With r²SCAN+rVV10, we obtain for Cu2P8Se3Br2 in Pbcm a cell volume per atom of 24.1 Å³/atom. In the lab, it shows a volume of 24.20 Å³/atom (diffraction).
Calculations on Sr$_2$IrO$_3$ in Immm with r2SCAN yield a B$_0$ of 121 GPa.